We ran HSE06 on Al₄CuRu₃ (No. 47) (remark: doubtful: it includes the strain energy of another functional's geometry) and found that its E_form is -0.81 eV atom⁻¹. When cubic Laves phase Cr₂Ta is calculated with LDA+SOC, the cell volume per atom is 13.1 Å^3/atom. When Cr2Ta (P63/mmc) is measured, the volume is 14.11 Å³/atom (diffraction). When AlIrMo₆ (No. 200) is calculated with r²SCAN, the intrinsic resistivity at 300 K is 86.1 μΩ-cm. We ran GAM on CGe₄Pb (No. 156) and found that its cell volume per atom is 22.9 Å^3/atom. When Cu₂HgS₄Sn (No. 121) (-0.8% axial strain in the [100] direction) is calculated with MACE-MPA-0 (machine-learned potential), the cell volume per atom is 21.9 Å^3/atom. When ordered Sn₀.₂₅Ge₀.₇₅ (No. 166) (+1% axial strain in the [11-20] direction) is calculated with HSE12, the electronic density of states near the Fermi level (within about 0.2 eV) is 0.017 states/eV per atom, the strain energy is 0.882 meV per atom and the stress along the uniaxial loading direction (positive for tension) is 1.085 GPa. When YNiZn4 (P-6m2) is calculated with r²SCAN, the intrinsic resistivity at 300 K is 26.7 μΩ-cm. We ran PBEsol on BaO₃Sr₂ (No. 63) and found that its static k value is 18.4. When ordered CsCuClI₀.₅Br₀.₅ (No. 38) (+1.5% axial strain in the [001] direction) is calculated with HSE06 (remark: without LO-TO splitting), the highest optical phonon frequency at Γ is 228 cm⁻¹. We ran PBEsol on CaPdCuGa2 (I-4m2) and found that its lowest ω_opt(Γ) (< 0 if imaginary) is 54.25 cm⁻¹. We ran r²SCAN+D3(BJ) on CdI2-type S₂Si (biaxial ε∥ = +1.5%, (0001) plane) (remark: without LO-TO splitting) and found that its highest optical phonon frequency at Γ is 561 cm⁻¹. When unstrained S2Si (bulk chain structure of edge-sharing tetrahedra, Ibam) is measured, the highest zone-centre phonon is 630 cm⁻¹ (Raman). When CuIr₂Zn (No. 99) (-1.5% axial strain in the [100] direction) is calculated with r²SCAN (remark: without LO-TO splitting), the highest optical phonon frequency at Γ is 224 cm⁻¹.